Computed values

Ge3N8Si3 (R3), aluminum substitutional on silicon, site fraction 1/6 | PET-OMat-S+D3(BJ) (machine-learned potential) | substitution energy 0.63 eV
NiAs-type CrSb (P63/mmc) | revPBE | net moment 1.46 μB per atom
ZrSiC2 (P63mc), Bi substituting for Zr, 1 in 8 | DFT (PBE) | lattice constant a 3.362 Å | lattice constant c 11.17 Å | mean distance from the doped site to its 4 nearest neighbours 2.273 Å | change in volume per atom 1.251 %
2H-AlCuO2 (P63/mmc), neutral aluminum antisite on the copper site, 32-atom cell, chemical potentials of the pure elements | SevenNet-l3i5+D3(BJ) (machine-learned potential) | defect formation energy -1.20 eV
AgAl4Co2Ni (Pmmm), gold substitutional on cobalt (site 1 of 2), Au doping level: 25% | revPBE | density of states within about 0.4 eV of the Fermi level 0.432 states/eV per atom | spin polarisation near the Fermi level -15.08 % | net spin moment of the cell 1.739 μB | largest spin moment on one atom 0.749 μB
Al6BGaP8 (I-4m2), neutral aluminum antisite on the phosphorus site (next to 1 B), 32-atom cell, chemical potentials of the pure elements | DFT (PBEsol) (remark: doubtful) | defect formation energy 2.94 eV
kalsilite (KAlSiO4) (P63), Sb substituting for Si, 1 in 6 | r2SCAN meta-GGA | net spin moment of the cell 1.002 μB | largest spin moment on one atom 0.179 μB
rock-salt SSr (110) surface, 4.2 Å thick | revPBE+D3(BJ) | ionization potential 4.41 eV
LiPd3 (111) surface (Pm-3m), 6.7 Å thick | PET-OMat-S (machine-learned potential) | surface energy 1.14 J/m²
ZB AsGa | DFT-LDA | volume 22.1 Å³ per atom [expt.: volume 22.59 Å³/atom (diffraction)]
HfNiGe2 (Pmn21) | r2SCAN meta-GGA | calculated band gap 0.00 eV
CdHg3Te4 (P-43m) | Stillinger-Weber (force field) | energy of mixing from CdTe and HgTe in the F-43m structure 0.013 meV/atom
MoSTe, selenium substitutional on sulfur in a sheet, site fraction 1/12 | DFT (PBE) | lattice constant a 3.367 Å | height between the outermost atoms 3.566 Å | mean distance from the doped site to its 3 nearest neighbours 2.570 Å | change in area per atom 0.323 %
MoS2Te2W (Cm), sheet, 1 ML | GLLB-SC | mean electron mass 0.47 electron masses
L10 CuNi | EAM (force field) | volume 11.6 Å³ per atom
Ga8S3Se5 (P3m1), neutral copper interstitial defect, calculated in a cell of 48 atoms | DFT-LDA | calculated widest gap near the Fermi level 0.865 eV | calculated gap between filled and empty levels 0.000 eV
MoS6VW (Cm), sheet, 1 ML | vdW-DF-cx | work function 5.80 eV
CdPbSSe (11-20) surface (R3m), 4.1 Å thick | HSE06@PBE | calculated band gap 2.58 eV
body-centered cubic K | DFT (PBE) | volume 72.1 Å³ per atom [expt.: volume 75.62 Å³/atom (diffraction)]
Al3GaP4 (P1), neutral gallium antisite on the phosphorus site (site 2 of 4), calculated in a cell of 32 atoms | HSE06@PBE | calculated widest gap near the Fermi level 0.632 eV | calculated gap between filled and empty levels 0.569 eV | net spin moment of the cell 1.991 μB | largest spin moment on one atom 0.249 μB
In3AlSb4 (Cm) | DFT (PBE) | energy of formation -0.13 eV per atom
MoTa2W2 (010) surface (Cm), 6.7 Å thick | r2SCAN meta-GGA (remark: doubtful) | density of states within about 0.2 eV of the Fermi level 0.834 states/eV per atom
AlAs3Ga2 (010) surface (Cmc21), 10.4 Å thick | r2SCAN meta-GGA | ionization potential 5.27 eV
BGe2Ta (P3m1), phosphorus substitutional on germanium (7-fold site), site fraction 1/18 | PET-OMAD-S (machine-learned potential) | substitution energy -0.53 eV